Calculated properties

ZnSnTe2 [R-3m] was studied in DFT-r2SCAN, where its cell volume per atom equals 28 A^3/atom.

ZnInGaS4 [I-4] was studied in MACE-MPA-0 (machine-learned potential), where its cell volume per atom equals 23 A^3/atom.

MgSn8 [I4/mmm] was studied in DFT-PBEsol, where its cell volume per atom equals 26 A^3/atom.

La7In [Fm-3m] (+1.5% uniaxial strain parallel to [110]) was studied in DFT-HSE06, where its cell volume per atom equals 35 A^3/atom.

Within BLYP, CaPbF6 [Fm-3m] (P = 6 GPa) is found to have a cell volume per atom of 19 A^3/atom.

Within DFT-HSE06, RuSn2 [I4/mcm] is found to have a cell volume per atom of 19 A^3/atom. As measured, RuSn2 (I4/mcm) has a volume of 19.37 Å³/atom (diffraction).

Within r²SCAN+D3(BJ), Bi2S2BrI [Pmm2] is found to have a cell volume per atom of 33 A^3/atom.

Within DFT-PBEsol, In5GaSb5As [P3m1] is found to have a cell volume per atom of 33 A^3/atom.

Within DFT-HSE06, Si2CGe [Fmm2] is found to have a cell volume per atom of 16 A^3/atom.

Within BLYP, MgWS4 [P2/c] (-3% (100) biaxial strain) is found to have a cell volume per atom of 21 A^3/atom.

K2NaLiZn2Se4 [C222] was studied in DFT-PBEsol, where its cell volume per atom equals 24 A^3/atom.

Within DFT-PBEsol, Mg5CdSe6 [Cm] is found to have a cell volume per atom of 26 A^3/atom.

Within DFT-PBEsol, AgHg2GaS4 [I-42m] (+1% (001) biaxial strain) is found to have a cell volume per atom of 23 A^3/atom.

Ba6HfO8 [Fm-3m] was studied in DFT-HSE06, where its cell volume per atom equals 21 A^3/atom.

Within DFT-PBEsol, AgTlS [Pnma] is found to have a cell volume per atom of 23 A^3/atom.

Within DFT-PBEsol, TiRuFeGe [F-43m] (+1.5% uniaxial strain parallel to [001]) is found to have a cell volume per atom of 13 A^3/atom.